Computed values

formula & space group & system & method & remark & calculated direct band gap [eV] & lab value \\
\hline
GeBi2Te4 & R-3m & atomically thin sheet, 1-layer-thick film & HSE03 & - & 1.372 & bulk GeBi2Te4 (R-3m): optical gap = 0.23 eV (298 K) \\
sodium hexachloroniobate(V) (NaNbCl6) & P2_1/c & atomically thin sheet, 1-layer-thick film & DFT-PBE & - & 2.244 & - \\
2H-aluminum monophosphide & - & (11-20) slab, thickness t = 15.5 Å & PBE0@PBE & - & 3.291 & bulk AlP (F-43m): smallest direct gap = 3.56 eV (300 K) \\
corundum-type gallium sesquioxide & - & (0001) slab, thickness t = 9.0 Å & rev-vdW-DF2 & - & 2.870 & bulk Ga2O3 (α (corundum), R-3c): smallest direct gap = 5.3 eV \\
B1 potassium fluoride & - & (110) slab, thickness t = 3.8 Å & HSE06@PBE & - & 6.785 & bulk KF (Fm-3m): band gap = 10.8 eV \\
yttrium orthoniobate (YNbO4) & P2/c & (001) slab, thickness t = 13.1 Å & DFT-PBE & - & 3.481 & bulk YNbO4 (C2/c): optical gap = 4.4 eV (luminescence excitation spectrum) \\
AlScPAs & Pmn2_1 & (100) slab, thickness t = 8.2 Å & DFT-PBE & doubtful: the cells may differ in a second way, such as a distortion that only some of them made, so their differences needn't come from the stated change & 0.923 & - \\
ordered Hf0.5Zr0.5Se2 & P2_1/m & atomically thin sheet, 2 layers thick & HSE06@PBE & doubtful: the step to a band edge, which was taken from another method's bands, may not hold here & 1.171 & - \\
Sc2YLaO6 & Cm & (010) slab, thickness t = 6.9 Å & hybrid DFT (HSE06) & - & 3.912 & - \\
ordered MgS0.8Te0.2 & I-4m2 & (100) slab, thickness t = 6.2 Å & hybrid DFT (HSE06) & - & 2.689 & - \\
tungsten(IV) sulfide (WS2) & P6_3/mmc & atomically thin sheet, 3 layers thick & HSE06@PBE & - & 2.388 & bulk WS2 (P63/mmc): smallest direct gap = 1.98 eV (300 K, A exciton transition energy, exciton binding not added) \\
wurtzite Si0.5Ge0.5 & P6_3mc & (10-10) slab, 10.3 Å slab, dangling bonds saturated with H & PBE0@PBE & - & 2.072 & - \\
α-quartz silicon(IV) oxide & P3_221 & (0001) slab, thickness t = 5.5 Å & DFT-PBEsol & - & 3.582 & bulk SiO2 (P42/mnm): optical gap = 8.75 eV (single crystal, 290 K, optical absorption threshold) \\
w-BN & P63mc & (10-10) surface, 13.2 Å film & non-SCC DFTB+LJ (tight binding) & - & 5.338 & BN (hexagonal (layered), P63/mmc): smallest direct gap = 6.42 eV (film, 300 K, photocurrent excitation spectroscopy) \\
Ga3InAl2Sb6 & Cm & (010) slab, thickness t = 13.1 Å & LAK & - & 1.094 & - \\
ordered CdSe0.5S0.5 & Pmn2_1 & (100) slab, thickness t = 8.6 Å & HSE06@PBE & - & 2.319 & - \\
ZnScInO4 & R3m & - & PW91 & - & 2.001 & - \\
Sc2InBN4 & Cm & (010) slab, thickness t = 3.4 Å & HSEsol & doubtful: the cells may differ in a second way, such as a distortion that only some of them made, so their differences needn't come from the stated change & 2.955 & - \\
CdCl2-type cadmium dibromide & - & atomically thin sheet, 1-layer-thick film & hybrid DFT (HSE06) & - & 4.524 & bulk CdBr2 (R-3m): band gap = 4.5 eV \\
ordered K0.8Na0.2Cl & C2/m & (100) slab, thickness t = 6.4 Å & hybrid DFT (HSE06) & - & 4.142 & - \\
tetragonal zircon bismuth vanadium tetraoxide & I4_1/amd & (110) slab, thickness t = 5.2 Å & HSEsol & - & 4.692 & - \\
HfO2 & P42/nmc & - & rev-vdW-DF2 & - & 4.812 & HfO2 (phase not stated): smallest direct gap = 5.9 eV \\
aluminium arsenide (AlAs) & - & (110) slab, thickness t = 16.1 Å & HSE06@PBE & - & 2.244 & bulk AlAs (F-43m): smallest direct gap = 3.02 eV (300 K) \\
cubic gallium mononitride & - & (110) slab, thickness t = 8.0 Å & DFT (LDA) & - & 1.699 & bulk GaN (sphalerite, F-43m): band gap = 3.27 eV \\